Computed values

Crystal; Space group; System; Theory; Remark; Result; lab value
GaAlAsSb; Pmm2; -1.5% biaxial strain in the (001) plane; HSE06; -; calculated smallest direct gap 1.037 eV; -
Y2InCu3O6; C2/m; -; HSE06; -; calculated smallest direct gap 3.228 eV; -
CsCu2BiCl6; R-3; at 1 GPa; r²SCAN; -; calculated smallest direct gap 2.405 eV; -
ScBiO3; R-3; at 2 GPa; r2SCANh; -; calculated smallest direct gap 3.398 eV; -
Mo2SSe2Te; R3m; -; r2SCAN+D3(BJ); -; calculated smallest direct gap 0.725 eV; -
Mg3Zn2Te5; I-4m2; -; B1WC; -; calculated smallest direct gap 2.502 eV; -
Cu2InGaO4; P2/m; -; HSE06; -; calculated smallest direct gap 2.077 eV; -
GeH3Cl; Cmc21; at 4.5 GPa; evGW@r2SCAN; -; calculated smallest direct gap 8.098 eV; -
RbAuI2; P63/mmc; -; MS2; -; calculated smallest direct gap 3.498 eV; -
PbCaS2; R-3m; -; HSE06; -; calculated smallest direct gap 2.420 eV; -
ZrW2O8; P-3m1; -; LDA; -; calculated smallest direct gap 3.510 eV; ZrW2O8 (P213): band gap 4.0 eV
ZnPbP2; I-42d; on the lattice of ZnSnP2; WC; doubtful: the gap is so narrow that the bands may be crossed or inverted; calculated smallest direct gap 0.067 eV; -
YHfNbO6; P-31c; -; HSE06; -; calculated smallest direct gap 5.250 eV; -
LaScCS; R3m; -; HSE06; -; "calculated smallest direct gap 1.095 eV; hole mass (harmonic mean over directions) 0.439 m_e"; -
Cs2SbOF5; I4mm; on the lattice of Cs2BiOF5; evGW0@r2SCAN; -; calculated smallest direct gap 7.256 eV; -
Ge4O2SBr2; C2/m; -; PBEsol; -; calculated smallest direct gap 1.095 eV; -
ScAlN2; P4/nmm; at 1.5 GPa; M08-HX; -; calculated smallest direct gap 3.967 eV; -
Na2MgSiTe4; I-4; -; rMGGAC; -; calculated smallest direct gap 2.352 eV; -
calcite (CaCO3); -; -; HSE06; -; calculated smallest direct gap 7.326 eV; -
Zn5S4Te; P3m1; -3% uniaxial strain along [1-100]; HSE06; -; "calculated smallest direct gap 0.872 eV; energy relative to the unstrained cell 5.298 meV/atom; uniaxial stress, positive in tension -2.580 GPa"; -
CsK3AuCl3; Pm-3m; +1.5% biaxial strain in the (111) plane; SCAN+rVV10; -; calculated smallest direct gap 4.441 eV; -
KHS; I4mm; -; LDA; -; calculated smallest direct gap 2.631 eV; -
In3Al2PSb4; R3m; -; PBE0; -; calculated smallest direct gap 0.963 eV; -
HfGeO4; Cmmm; +3% biaxial strain in the (001) plane, other dimensions held; GW (G0W0@r2SCAN); -; calculated smallest direct gap 3.389 eV; -
Ba3Hf2O7; I4/mmm; -; GW (G0W0@r2SCAN); -; calculated smallest direct gap 5.172 eV; -
SiC; P3m1; +3% uniaxial strain along [11-20], other dimensions held; PBEsol; -; calculated smallest direct gap 2.692 eV; unstrained SiC (3C, F-43m): smallest direct gap 6.0 eV (298 K)
SrSeO4; I41/a; -; LDA; -; calculated smallest direct gap 3.706 eV; -
BaS2; I4/mcm; +1% biaxial strain in the (001) plane; DD-r2SCANH; -; calculated smallest direct gap 3.308 eV; -
Cs2AgBiBr6; Fm-3m; +0.5% biaxial strain in the (001) plane; HSE06; -; "calculated smallest direct gap 3.260 eV; energy relative to the unstrained cell 0.165 meV/atom; mean in-plane stress, positive in tension 0.156 GPa"; Cs2AgBiBr6 (Fm-3m): smallest direct gap 2.5 eV (film, optical absorption)
Mg2Zn3O5; I4/mmm; -; LDA; -; calculated smallest direct gap 2.784 eV; Zn0.6Mg0.4O (alloy, wurtzite, P63mc): optical gap 4.35 eV (film, 298 K, approximate, excitonic absorption edge, barrier layers, optical transmittance)
Pb3GeS4; Amm2; on the lattice of Pb3SnS4; r²SCAN; -; calculated smallest direct gap 1.422 eV; -
ZnSnTeO6; P312; -; HSE06; -; calculated smallest direct gap 3.385 eV; -